Computed values

Compound	Symmetry	experiment	Functional	Remark	Result
Ag3Pd/Ag(111) at 25 °C	-	-	RPBE	-	d-band centroid -3.73 eV; lowest exchange energy E_ex with the second layer -0.19 eV; E_ads(CO) -0.948 eV
alpha-AlF3(11-20) slab	-	-	r²SCAN+rVV10	-	γ_surf 1.27 J/m²
WSe2:Nb (N_Nb = 10^20.7 cm⁻³, T_growth = 1100 °C, anion share = 0.6)	-	-	our DFT code (r²SCAN)	an upper limit	log10 of the compensating charge concentration in cm⁻³ 12
O4PTl3	Imm2	-	DFT (r2SCAN)	-	crystal density 8.00 g cm⁻³; cohesive energy 4.26 eV/atom
KLaPt4	P63mc	-	r²SCAN+rVV10	-	crystal density 13.60 g cm⁻³; cohesive energy 5.66 eV/atom; D(E_F) 0.296 per eV per atom
Sn dissolved in Cu at 400°C under −0.5 GPa	-	-	our DFT code (LDA)	positive pressure is hydrostatic tension	E_b(solute–vacancy) 0.459 eV; solute relaxation volume (ΔV_rel) 10.2 Å³; jump attempt frequency 3.41 THz; log₁₀ solute diffusivity (cm²/s) -15.61
ClEuH	P4/nmm	-	DFT (r2SCAN)	-	volume 18.6 Å³ per atom
RhPb2	I4/mcm	volume = 21.64 Å³/atom (diffraction)	DFT (r2SCAN)	-	volume 22.2 Å³ per atom
Au2ThY	Amm2	-	DFT (r2SCAN)	-	net magnetization 0.00 μ_B/atom
BaGa2SiTe6	I222	-	hybrid DFT (HSE06)	-	calculated energy gap 0.87 eV
Rh3Cu/Ru(0001) at −2% strain	-	-	VASP (RPBE)	-	d-band centroid -1.79 eV; lowest exchange energy E_ex with the second layer 0.46 eV; residual of OH from the linear scaling relationship (LSR) -0.06 eV; overpotential η of oxygen reduction 1.32 V
Ca4IrAl3Si2	Amm2	-	DFT (r2SCAN)	-	net magnetization 0.00 μ_B/atom